Experiment gives Al2O3 (R-3c) a volume of 8.48 Å³/atom (diffraction). bixbyite aluminum(III) oxide (Ia3̄, cubic) was studied in PET-OMat-S (machine-learned potential), where its average volume per atom equals 9 A^3/atom.
Within PBE, AgLi₂CuS₂ (P6̄m2, hexagonal) (remark: doubtful: the gap is so narrow that the bands may be inverted) is found to have an electron effective mass of 0.10 m_0.